Simulation summary

Task: estimate the DFT (r2SCAN) result for Sc2Mg4C (R-3m).
Answer: density ρ 2.24 g/cc, decomposition energy (negative if stable) 13 meV per atom, cohesive energy 3.46 eV per atom and Fermi-level density of states 0.50 per eV per atom

Q: What does DFT (r2SCAN) give for CaIrIn₂ (Cmcm)?
A: The shear modulus is 28 GPa and the Young's modulus is 75 GPa.

Task: estimate the DFT (r2SCAN) result for DyFe5B2 (Immm).
Answer: shear modulus 103 GPa and Young's modulus 258 GPa

Task: estimate the r2SCAN+rVV10 result for AlSbO₃(112̄0) (R3m).
Answer: surface energy σ 1.34 J/m²

Task: estimate the DFT (r2SCAN) result for FeCo₈ (I4/mmm).
Answer: density ρ 8.94 g/cc, cohesive energy 4.70 eV per atom and Fermi-level density of states 0.71 per eV per atom

Task: estimate the DFT (r2SCAN) result for ZrRh₂Au(100) (P4/mmm).
Answer: surface energy σ 2.16 J/m²

Task: estimate the DFT (r2SCAN) result for Zr₂Ni₂Ag(310) (P4/mbm) (no spin).
Answer: work function Φ 4.06 eV

Task: estimate the DFT (r2SCAN) result for Bi₁₂MnIn₃O₂₈ (P1).
Answer: V/N 14.4 Å^3/atom

Q: What does hybrid DFT (HSE06) give for Li₂BaMg(PO₄)₂ (P3̄)?
A: The calculated bandgap is 7.90 eV.

Q: What does DFT (r2SCAN) give for SrLa2O4 (Fd-3m)?
A: The bulk modulus B is 95 GPa.

Task: estimate the DFT (r2SCAN) result for Li2ZnF4 (P4122).
Answer: shear modulus 30 GPa and Young's modulus 78 GPa

Q: What does DFT (r2SCAN) give for Ta₃Al₂Si₄(010) (C2)?
A: The surface energy σ is 2.14 J/m².

Task: estimate the r2SCAN+rVV10 result for Ag₂CdSiTe₃Se (Cm).
Answer: magnetization M 0.00 μ_B/atom

Experiment gives NaRhO2 (R-3m) a volume of 10.75 Å³/atom (diffraction).
Q: What does DFT (r2SCAN) give for O3-NaRhO₂?
A: The V/N is 10.7 Å^3/atom.

Task: estimate the r2SCAN+rVV10 result for the (100) surface of Ag2CdSiTe2S2 (C2) (remark: may be polar).
Answer: surface energy σ 0.89 J/m²

Task: estimate the DFT-PBEsol result for NiPdSi₂ (Pmc2₁).
Answer: magnetization M 0.00 μ_B/atom